DFT results

TiHf3O8 (space group P-43m) was studied in HSE06 hybrid DFT, where its calculated maximum bandgap in the neighbourhood of the Fermi energy equals 5.231 eV and its calculated occupied-unoccupied gap equals 5.231 eV.
Ba3V2O8 (space group R-3m) was studied in ωB97X, where its calculated maximum bandgap in the neighbourhood of the Fermi energy equals 10.84 eV and its calculated occupied-unoccupied gap equals 10.84 eV. In experiments on it, the band gap is 3.57 eV (powder, UV-vis diffuse reflectance).